At the PBE level, HfSnS4 [I-4] (remark: doubtful: it relaxed to a cell whose proportions differ from the given one's by over 8%) shows a calculated electronic band gap of 1.54 eV. According to HSE03, ScAlN2 [P4/nmm] (+2.4% biaxial strain in the (001) plane, other dimensions held) has a calculated electronic band gap of 1.13 eV. According to PBE, VNb2N3 [P-6m2] (constrained to the TaNb2N3 lattice) has a calculated electronic band gap of 0.00 eV. At the revPBE+D3(BJ) level, tetragonal CsAuBr3 perovskite [I4/mmm] shows a calculated electronic band gap of 0.40 eV. Experimentally, it has a band gap of 1.6 eV (optical measurement).